Simulation summary

We ran HSE06@PBE on wurtzite ZnSe and found that its calculated lowest direct bandgap is 2.339 eV. In the lab, it shows a band gap of 2.8 eV (wurtzite, 300 K, direct). We ran GLLB-SC on orthorhombic Mg3Se2S (Cmc2_1) ((010)-plane biaxial strain: +1.5%) and found that its calculated band gap is 5.33 eV. We ran SevenNet-l3i5 (machine-learned potential) on tetragonal ordered ZnS0.5Se0.5 (P-4m2) (-1.5% [100] uniaxial strain) and found that its atomic volume is 21.8 Å^3/atom. We ran PET-OMat-S (machine-learned potential) on monoclinic IrPtSi2 (Pm) (remark: without LO-TO splitting) and found that its maximum zone-center phonon frequency (no LO-TO splitting) is 434 cm⁻¹. We ran optB88-vdW on PdS2 (Pa-3) (on the lattice of PdSe2) and found that its electronic DOS in a window of about ±0.4 eV centered on the Fermi energy is 0.641 states/eV per atom. When rhombohedral ordered In0.5GaAl0.5S3 (R3) is calculated with SevenNet-0 (machine-learned potential), the atomic volume is 19.4 Å^3/atom. When a sheet of HfSe2 is calculated with r2SCAN meta-GGA, the conduction band minimum below the vacuum level is 4.94 eV. We ran SCAN on trigonal ordered Ga0.5Al0.5As (P3m1) (33% unlike-species pairs, P3m1 ordering) (remark: doubtful: it includes the strain energy of another functional's geometry) and found that its energy difference ΔE with respect to the P3m1 arrangement having 17% dissimilar-atom pairs is 0.951 meV atom⁻¹. We ran SCAN on RbPbI2Br (Pmmm) and found that its direction-averaged hole mass m_h (harmonic mean) is 0.354 mₑ. We ran PET-OMat-S (machine-learned potential) on TaNbC2 (Pmma) and found that its shear modulus (VRH average) is 61.73 GPa, its VRH Young's modulus is 169.8 GPa, its ν (Hill average) is 0.376, its longitudinal sound velocity v_l (polycrystalline) is 5.776 km s⁻¹, its speed of sound (shear waves, polycrystal) is 2.578 km s⁻¹ and its θ_D from elastic constants is 365.4 K. We ran HSE06 hybrid DFT on ScTlS2 (P63/mmc) (-1.2% biaxial strain in the (10-10) plane) and found that its calculated band gap is 1.46 eV. Experiment gives unstrained ScTlS2 (P63/mmc) a band gap of 1.51 eV (optical). When monoclinic Ta2ScLaO8 (Cm) ((001)-plane biaxial strain: -1%) is calculated with DFT (PBEsol), the calculated band gap is 3.43 eV. When B1 InP is calculated with DFT (PBEsol), the atomic volume is 20.3 Å^3/atom. Experimentally, InP (F-43m) has a volume of 25.03 Å³/atom (diffraction). When monoclinic W5Nb2 (C2/m) is calculated with r2SCAN meta-GGA, the electronic DOS in a window of about ±0.2 eV centered on the Fermi energy is 0.405 states/eV per atom. When SnGe4STe4 (R3m) (+2.4% biaxial strain in the (0001) plane) is calculated with rev-vdW-DF2, the (0001) out-of-plane strain is -2.456 %. When trigonal SnCuAuSb (P3m1) is calculated with DFT (PBEsol), the electronic DOS in a window of about ±0.2 eV centered on the Fermi energy is 0.416 states/eV per atom and the average v_F is 8.004 10⁵ m/s. We ran DFT (PBE) on cubic Ag3LiCl4 (P-43m) (-3% (001) biaxial strain, out-of-plane dimension fixed) and found that its average nearest-neighbor distance is 2.426 Å, its distance from chlorine to the closest atom in its first coordination shell is 2.338 Å and its distance from Cl to its farthest first-shell neighbor is 2.574 Å. When rhombohedral Sc5InN6 (R3) (fixed InGa5N6 cell) is calculated with DFT (PBEsol), the calculated lowest direct bandgap is 3.381 eV. We ran DFT (PBEsol) on trigonal ordered Cd0.5Mg0.5Te (P3m1) and found that its atomic volume is 33.8 Å^3/atom. We ran DFT (PBE) on tetragonal V2SrC2 (P4mm) (ferromagnetic) and found that its ΔH_f is -0.15 eV per atom. We ran DFT (PBE) on trigonal GaBaGeH (P3m1) and found that its atomic volume is 21.9 Å^3/atom. We ran CHGNet 0.3.0 (machine-learned potential) on rutile TiO2 (P4_2/mnm) (+1% [100] uniaxial strain) and found that its E(ε) − E(0) is 0.446 meV atom⁻¹ and its stress along the uniaxial loading direction (positive for tension) is 1.341 GPa. We ran DFT (PBEsol) on trigonal ordered In0.5Al0.5N (P3m1) and found that its crystallographic density D_x is 5.458 g/cm^3, its average nearest-neighbor distance is 1.954 Å, its a-axis lattice constant is 3.307 Å, its length of lattice vector c is 5.454 Å and its average distance from the Al site to the atoms in its nearest-neighbour shell is 1.868 Å. We ran PET-OMat-S (machine-learned potential) on D03 Mn3Ge and found that its relative energy vs. the P63/mmc polymorph is -60.60 meV atom⁻¹. We ran DFT-LDA on Bi2SSeTe (R3m) (R3m order with 50% unlike pairs) (remark: doubtful: it includes the strain energy of another functional's geometry) and found that its energy difference ΔE with respect to the R3m arrangement having 100% dissimilar-atom pairs is 3.961 meV atom⁻¹. We ran GW (G0W0 from PBE) on Rb2TaNbO6 (Fm-3m) and found that its calculated band gap is 2.49 eV. When trigonal GaIn2N3 (P3m1) (-4.5% (0001) biaxial strain, out-of-plane dimension fixed) is calculated with DFT (PBEsol), the E(ε) − E(0) is 66.82 meV atom⁻¹ and the mean in-plane normal stress in the tension-positive convention is -18.28 GPa. When hexagonal ordered Hf0.5Zr0.5 (P-6m2) (at 4.5 GPa) is calculated with r2SCAN meta-GGA (remark: doubtful), the average v_F is 3.697 10⁵ m/s. When cubic BiNa3Se4 (I-43m) is calculated with PET-OMAD-S (machine-learned potential), the longitudinal sound velocity v_l (polycrystalline) is 2.576 km s⁻¹, the speed of sound (shear waves, polycrystal) is 1.216 km s⁻¹ and the θ_D from elastic constants is 138.6 K. When rhombohedral Cu3AgOS (R3m) is calculated with DFT (PBE), the a-axis lattice constant is 5.940 Å, the length of lattice vector c is 10.15 Å, the crystallographic density D_x is 5.569 g/cm^3 and the average nearest-neighbor distance is 1.975 Å. We ran r2SCAN+D3(BJ) on monoclinic ordered PtSSe0.5Te0.5 (C2/m) (+1% [010] uniaxial strain) and found that its atomic volume is 21.6 Å^3/atom. We ran r2SCAN meta-GGA on hexagonal Sn3Th5 (P6_3/mcm) and found that its crystallographic density D_x is 10.04 g/cm^3, its average nearest-neighbor distance is 3.220 Å, its a-axis lattice constant is 9.452 Å, its length of lattice vector c is 6.482 Å and its average distance from the Sn site to its 11 nearest neighbors is 3.450 Å. In the lab, it shows a = 9.332, c = 6.477 Å (diffraction).